Al3PAs2 [No. 9]
functional: GFN1-xTB (tight binding)
shear modulus (Hill average): 31.84 GPa
Young's modulus (Hill average): 82.73 GPa
highest zone-centre vibration of the computed cell: 406.9 cm⁻¹
energy relative to the Imm2 order: -0.322 meV/atom
Poisson's ratio (Hill average): 0.299
Vickers hardness (empirical estimate): 4.808 GPa

LiBS2 [R3m]
functional: PBE
lowest optical phonon at the zone centre (negative if imaginary): 125.5 cm⁻¹

Co5Ag6Cu [P3m1], -3.6% biaxial strain in the (10-10) plane
functional: MACE-MPA-0 (machine-learned potential)
volume: 14.3 Å³ per atom

Mg2V2CrO8 [No. 64]
functional: PBE+U
volume: 11.7 Å³ per atom

TiNbSiGe [No. 25]
functional: PET-OMAD-S (machine-learned potential)
energy of formation: -0.49 eV per atom

Li2MnV3O8 [R3m]
functional: SevenNet-0 (machine-learned potential)
shear modulus (Hill average): 24.65 GPa
Young's modulus (Hill average): 68.59 GPa
elastic constant C11: 172.9 GPa
elastic constant C12: 110.5 GPa
elastic constant C13: 68.16 GPa
elastic constant C33: 133.6 GPa

HfTiTaN3 [No. 164], P-3m1 site ordering, fraction of unlike pairs = 33%
functional: PBE
remark: doubtful: it includes the strain energy of another functional's geometry
energy relative to the P3m1 order: 0.452 meV/atom

sodium fluoride [No. 194]
functional: PBEsol
calculated band gap: 5.52 eV
observed: NaF (Fm-3m): optical gap = 10.6 eV (lowest absorption peak)

h-ScN [P63/mmc]
functional: PBEsol
calculated smallest direct gap: 1.065 eV
observed: ScN (rock-salt, Fm-3m): smallest direct gap = 2.1 eV

Sn3S2Se4 [Cm]
functional: LDA
remark: doubtful: it includes the strain energy of another functional's geometry
energy relative to the C2/m order with 56% unlike pairs: 2.715 meV/atom

chromium monophosphide [No. 225]
functional: MACE-MPA-0 (machine-learned potential)
energy of formation: -0.19 eV per atom
observed: CrP (Pnma): formation enthalpy = -106.7 kJ/mol (298 K)

ZnGa2S4 [P1]
functional: PBE0
calculated band gap: 3.56 eV

MgZnO2 [No. 59], +3.6% axial strain in the [001] direction
functional: PBE
mean electron mass: 0.25 electron masses

TaSi3C2Ge2 [No. 156]
functional: rev-vdW-DF2
volume: 14.6 Å³ per atom

AuNiO2 [No. 194], -3% axial strain in the [1-100] direction
functional: LDA
net moment: 0.11 μB per atom

triniobium tin [No. 221], -1% equibiaxial strain in (111)
functional: r2SCAN
volume: 18.5 Å³ per atom
observed: unstrained Nb3Sn (Pm-3n): volume = 18.64 Å³/atom (diffraction)

silver metaphosphate [No. 160]
functional: PBE
volume: 16.1 Å³ per atom
observed: AgPO3 (P21/c): volume = 13.11 Å³/atom (diffraction)

Cs2NaNiF6 [No. 225]
functional: PBEsol
net moment: 0.10 μB per atom

Pb2SeTe [No. 166], P = 1 GPa
functional: PBE0@PBE
calculated smallest direct gap: 1.267 eV
observed: PbSe0.5Te0.5 (alloy, Fm-3m) at ambient pressure: band gap = 0.3 eV (300 K, optical gap)

LuScSi2O7 [C2], +2.4% biaxial strain in the (100) plane
functional: PBEsol
longest distance from Sc to its first shell of neighbours: 2.148 Å
strain normal to the (100) plane: -2.032 %

Sn2SiGeO8 [No. 47], +0.5% axial strain in the [100] direction
functional: r2SCAN
hole mass (harmonic mean over directions): 1.731 m_e
energy relative to the unstrained cell: 0.256 meV/atom
uniaxial stress, positive in tension: 1.828 GPa

NaGe5 [No. 113], -2% axial strain in the [110] direction
functional: r2SCAN
remark: doubtful
energy relative to the unstrained cell: 4.088 meV/atom

La2ZrN2S2 [No. 187]
functional: PET-MAD-S 1.6 (machine-learned potential)
remark: without LO-TO splitting
top optical phonon: 486 cm⁻¹

BaCr2Sb2S [No. 123]
functional: PET-OMat-S (machine-learned potential)
remark: without LO-TO splitting
top optical phonon: 296 cm⁻¹

Fe [Fm-3m]
functional: LDA
bulk modulus: 347 GPa
observed: Fe (bcc, Im-3m): bulk modulus = 169.8 GPa

Pb6S5Te [No. 156]
functional: MACE-MPA-0 (machine-learned potential)
lowest optical phonon at the zone centre (negative if imaginary): 16.49 cm⁻¹

delta-tungsten carbide, ε_biax = +1% in the (0001) plane, all other strains zero
functional: PBE
mean distance to the nearest neighbour: 2.222 Å
shortest distance from W to its first shell of neighbours: 2.222 Å
longest distance from W to its first shell of neighbours: 2.222 Å

AgCrHfS4 [No. 10], +1.6% axial strain in the [100] direction
functional: HSE03
largest spin moment on one atom: 3.057 μB

In3ScO6 [No. 146]
functional: PBE
lattice constant a: 5.523 Å
lattice constant c: 14.71 Å
density: 6.221 g/cm³
mean distance to the nearest neighbour: 2.127 Å

ilmenite NiTiO3 [R-3], -1.2% uniaxial strain along [1-100]
functional: rigid-ion Morse (force field)
energy relative to the unstrained cell: 1.282 meV/atom
uniaxial stress, positive in tension: -3.312 GPa

Mg10SSe8Te [No. 8]
functional: PET-MAD-S 1.6 (machine-learned potential)
shear modulus (Hill average): 17.45 GPa
Young's modulus (Hill average): 46.55 GPa
Poisson's ratio (Hill average): 0.334
longitudinal speed of sound in a polycrystal: 4.660 km/s
transverse speed of sound in a polycrystal: 2.326 km/s
elastic Debye temperature: 260.2 K

Hf2Ti2VN5 [No. 139]
functional: LAK
remark: doubtful: it includes the strain energy of another functional's geometry
energy of formation: -1.62 eV per atom